At the PET-OMAD-S (machine-learned potential) level, Li1 Sb1 Se2 [Cm] shows a volume of 23 A^3/atom. According to PET-OMat-S (machine-learned potential), Pt2 Si1 [P63/mmc] (at 6 GPa) has a volume of 15 A^3/atom. Experiment gives Pt2 Si1 (I4/mmm) at ambient pressure a volume of 15.49 Å³/atom (diffraction).